Simulation summary

r²SCAN+rVV10 run on triclinic C7H14ClNO6 (P-1, #2) finished: volume per atom = 9.0 Å³/atom
r²SCAN+U run on monoclinic InCr(BF4)2 (C2/m, #12) finished: volume per atom = 14.8 Å³/atom
r²SCAN+rVV10 run on C4H22Cl3O10Pr (P-1) finished: volume per atom = 9.3 Å³/atom; vs experiment: volume = 9.70 Å³/atom (293 K, diffraction)
r²SCAN+U run on triclinic SrZnMn(PO4)2 (P-1, #2) finished: volume per atom = 12.2 Å³/atom
r²SCAN+rVV10 run on tetragonal Ag2CdCl4 (I-42m, #121) finished: volume per atom = 26.1 Å³/atom
r²SCAN run on RbAg2ZnF5 (Immm) finished: volume per atom = 15.2 Å³/atom
r²SCAN run on monoclinic silicon (C2/m, #12) finished: volume per atom = 21.6 Å³/atom; vs experiment: Si (Fd-3m): volume = 20.02 Å³/atom (298 K, diffraction)
r²SCAN run on monoclinic LiCeU2Se4 (P2/m, #10) finished: volume per atom = 25.6 Å³/atom
r²SCAN run on tetragonal Li2EuScF8 (I-4, #82) finished: volume per atom = 11.4 Å³/atom
r²SCAN+rVV10 run on monoclinic CsCuSeBr6 (C2, #5) finished: volume per atom = 34.4 Å³/atom
r²SCAN run on orthorhombic Pd6CuZn2 (Fmmm, #69) finished: volume per atom = 14.1 Å³/atom
r²SCAN run on orthorhombic TmPdGe (Imm2, #44) finished: volume per atom = 18.7 Å³/atom